When the thallium zinc bromide Tl2ZnBr4 (P21, monoclinic) is calculated with PET-OMat-S (machine-learned potential), the volume is 36.6 Å³/atom.

When AgCoF6Sb (P42nm, tetragonal) is calculated with PBE+U, the lattice constant a is 5.325 Å and the lattice constant c is 9.997 Å.

When O6PbSiTi2 (P4mm, tetragonal) is calculated with DFT-PBEsol, the lowest optical phonon at the zone centre (negative if imaginary) is -70.53 cm⁻¹.

When MnP2S6V (C2, monoclinic) is calculated with r²SCAN+rVV10, the electron effective mass is 1.00 m_e.

We ran DFT-r2SCAN on the lead niobium oxide Pb3Nb2O8 (C2, monoclinic) and found that its mean distance from the Nb site to its 4 nearest neighbours is 1.859 Å.

When InGa3Al2N6 (Cm) is calculated with SCAN (remark: doubtful: it includes the strain energy of another functional's geometry), the formation energy is -0.87 eV/atom.

We ran revPBE on C2HgMgO6 (R-3, rhombohedral) and found that its calculated band gap is 2.33 eV.

When the lithium bismuth lead oxide LiBiPb2O6 (R3, rhombohedral) is calculated with DFT-PBEsol, the density is 8.635 g/cm³, the mean distance to the nearest neighbour is 2.174 Å, the lattice constant a is 5.761 Å, the lattice constant c is 14.58 Å and the mean distance from the Pb site to its first shell of neighbours is 2.183 Å.

We ran LAK on Au3PS4 (Pmn21) and found that its electron effective mass is 0.51 m_e.

We ran PET-OMat-S (machine-learned potential) on cubic F2Sr ((110) plane strained biaxially by +2%) and found that its energy relative to the unstrained cell is 4.699 meV/atom and its mean in-plane stress, positive in tension is 2.192 GPa.

We ran MACE-MPA-0 (machine-learned potential) on K3TaNb2O9 (Cm) (-2% biaxial strain in the (100) plane) and found that its volume is 13.2 Å³/atom.

Experiment gives unstrained GeSe (orthorhombic layered, Pnma) a smallest direct gap of 1.21 eV (300 K, photoreflectance). We ran DFT-HSE06 on GeSe (Pnma, orthorhombic) (lattice parameters set to GeS values) and found that its calculated smallest direct gap is 0.771 eV.

As measured, LiGaSe2 (Pna21) has a volume of 22.98 Å³/atom (diffraction). When the lithium gallium selenide LiGaSe2 (P-4m2, tetragonal) (Pm-ordered, unlike-pair fraction 67%) is calculated with revPBE+D3(BJ), the volume is 22.1 Å³/atom.

We ran DFT-r2SCAN on K2CuCl4 (P4/mmm) (on the lattice of K2PdCl4) (remark: doubtful) and found that its electron effective mass is 1.56 m_e.

When the Pd-Ni-Ag compound PdNiAg2 (Pmmm, orthorhombic) is calculated with DFT-PBEsol, the magnetic moment is 0.11 μB/atom.

We ran AM05 on CoMgAl4O8 (F-43m) and found that its hole mass (harmonic mean over directions) is 3.917 m_e and its largest spin moment on one atom is 2.521 μB.